Compound & Space group & Case & experimental value & Functional & Remark & Result \\
\hline
NiAu5Cu6 & Cmmm & - & - & HISS & - & density of states within about 0.4 eV of the Fermi level 0.198 states/eV per atom \\
As$_{8}$GeHg$_{4}$SiSn$_{2}$ & Amm2, No. 38 & - & - & hybrid DFT (HSE06) & - & density of states within about 0.4 eV of the Fermi level 0.075 states/eV per atom \\
Pd$_{2}$Zn$_{7}$Zr$_{3}$ & C2/m, No. 12 & neutral palladium vacancy, 36-atom cell & - & hybrid DFT (HSE06) & - & density of states within about 0.4 eV of the Fermi level 0.635 states/eV per atom \\
SrRh4Si3 & P4/mmm & neutral Sr interstitial, 32-atom cell & - & r²SCAN+rVV10+SOC & - & density of states within about 0.4 eV of the Fermi level 0.394 states/eV per atom \\
Sn4GeSi9 & Cm & neutral Si vacancy (site 8 of 9), 42-atom cell & - & HSE12s & doubtful: a label or description may not fit the structure that was computed & density of states within about 0.4 eV of the Fermi level 0.135 states/eV per atom \\
AlGaScZn & Pmmm, No. 47 & neutral scandium vacancy, 32-atom cell & - & r²SCAN+rVV10 & - & density of states within about 0.4 eV of the Fermi level 0.350 states/eV per atom \\
Ag$_{3}$InPd$_{3}$Sb & Imm2, No. 44 & - & - & MS-PBEl & - & density of states within about 0.4 eV of the Fermi level 0.386 states/eV per atom \\
NbRhCo4 & F-43m & Fe substituting for Co, 1 in 16 & - & DFT-PBEsol & - & density of states within about 0.4 eV of the Fermi level 1.281 states/eV per atom; spin polarisation near the Fermi level -49.51 %; net spin moment of the cell 23.26 μB; largest spin moment on one atom 2.261 μB \\
Heusler AlCo$_{2}$Ta & - & antimony-on-cobalt substitution, 1 in 16 & - & hybrid DFT (HSE06) & - & density of states within about 0.4 eV of the Fermi level 0.169 states/eV per atom; spin polarisation near the Fermi level 61.23 %; net spin moment of the cell 18.07 μB; largest spin moment on one atom 1.544 μB \\
ε-NNi$_{3}$ & - & - & - & AM05 & - & density of states within about 0.4 eV of the Fermi level 0.720 states/eV per atom \\
Ga$_{4}$Ir$_{2}$Rh & I4/mmm, No. 139 & silver-on-rhodium substitution, 1 in 4 & - & DFT (r2SCAN) & - & density of states within about 0.4 eV of the Fermi level 0.404 states/eV per atom \\
Cu2HgSnS2Te2 & C2 & - & - & HSE12 & - & density of states within about 0.4 eV of the Fermi level 0.005 states/eV per atom \\
Ge$_{2}$Si$_{2}$Ti$_{3}$V & Pmmm, No. 47 & neutral germanium vacancy, 32-atom cell & - & DFT (LDA) & - & density of states within about 0.4 eV of the Fermi level 0.761 states/eV per atom \\
Ge$_{2}$Rh$_{4}$Zn & P4/mmm, No. 123 & - & - & DFT (r2SCAN) & - & density of states within about 0.4 eV of the Fermi level 0.338 states/eV per atom \\
WReS4 & - & sheet & - & optB88-vdW & - & density of states within about 0.4 eV of the Fermi level 0.440 states/eV per atom \\
P$_{3}$Pd$_{4}$Sr$_{2}$ & I$\bar{4}$m2, No. 119 & tellurium-on-phosphorus substitution (4-fold site), 1 in 15 & - & hybrid DFT (HSE06) & - & density of states within about 0.4 eV of the Fermi level 0.269 states/eV per atom \\
CrPt$_{2}$W$_{5}$ & P$\bar{4}$m2, No. 115 & - & - & optB86b-vdW & - & density of states within about 0.4 eV of the Fermi level 0.968 states/eV per atom; spin polarisation near the Fermi level -5.55 %; largest spin moment on one atom 0.806 μB \\
AsLa$_{4}$PSb$_{2}$ & P2/m, No. 10 & - & - & BEEF-vdW & - & density of states within about 0.4 eV of the Fermi level 0.189 states/eV per atom \\
Mn$_{2}$Pt$_{9}$Sn & P4/mmm, No. 123 & - & - & DFT (r2SCAN) & - & density of states within about 0.4 eV of the Fermi level 0.654 states/eV per atom; spin polarisation near the Fermi level 17.89 %; largest spin moment on one atom 4.171 μB \\
AuCu5Sn3Bi3 & P3m1 & - & - & AM05 & - & density of states within about 0.4 eV of the Fermi level 0.395 states/eV per atom \\
BaBi$_{4}$Cl$_{2}$O$_{6}$ & I4/mmm, No. 139 & neutral oxygen vacancy (next to 2 Bi), 26-atom cell & - & HSE06+D3(BJ) & - & density of states within about 0.4 eV of the Fermi level 0.084 states/eV per atom \\
AgPtY$_{2}$ & P4/mmm, No. 123 & aluminum-on-platinum substitution, 1 in 8 & - & SG4 & - & density of states within about 0.4 eV of the Fermi level 0.678 states/eV per atom \\
AuSn$_{2}$Zr$_{6}$ & P31m, No. 157 & neutral tin self-interstitial, 27-atom cell & - & DFT (LDA) & - & density of states within about 0.4 eV of the Fermi level 0.827 states/eV per atom \\
Y2CrCo2Al & C2/m & - & - & DFT (r2SCAN) & - & density of states within about 0.4 eV of the Fermi level 0.832 states/eV per atom; spin polarisation near the Fermi level -19.68 %; largest spin moment on one atom 2.736 μB \\
rocksalt InP & Fm$\bar{3}$m, No. 225 & sulfur-on-phosphorus substitution, 1 in 16 & - & DFT-PBEsol & - & density of states within about 0.4 eV of the Fermi level 0.474 states/eV per atom \\
AsMnRh & P6$_{3}$mc, No. 186 & - & AsMnRh (P-62m): ordered moment = 3.55 μB (for Mn, roughly, at 6 K, by neutron diffraction) & OFR2 & - & density of states within about 0.4 eV of the Fermi level 0.430 states/eV per atom; spin polarisation near the Fermi level 16.59 %; largest spin moment on one atom 3.668 μB \\
Cu$_{3}$Pt$_{5}$ & P1, No. 1 & neutral platinum vacancy (site 4 of 5), 24-atom cell & - & DFT-PBEsol & - & density of states within about 0.4 eV of the Fermi level 0.899 states/eV per atom \\
Pb$_{2}$Ru & P4$_{2}$/mnm, No. 136 & - & - & hybrid DFT (HSE06) & - & density of states within about 0.4 eV of the Fermi level 0.325 states/eV per atom \\
AgAl$_{5}$ & P4/mmm, No. 123 & tin-on-aluminum substitution (site 1 of 3), 1 in 20 & - & DFT (r2SCAN) & doubtful & density of states within about 0.4 eV of the Fermi level 0.329 states/eV per atom \\
B2 InRh & - & cadmium-on-indium substitution, 1 in 16 & - & DFT (r2SCAN) & - & density of states within about 0.4 eV of the Fermi level 0.448 states/eV per atom \\
OZr$_{3}$ & R$\bar{3}$c, No. 167 & hydrogen-on-oxygen substitution, 1 in 8 & - & DFT-PBEsol & - & density of states within about 0.4 eV of the Fermi level 0.653 states/eV per atom \\
Bi$_{2}$HfPd$_{9}$ & P4/mmm, No. 123 & neutral bismuth-on-palladium antisite (site 1 of 4), 24-atom cell & - & hybrid DFT (HSE06) & - & density of states within about 0.4 eV of the Fermi level 0.530 states/eV per atom \\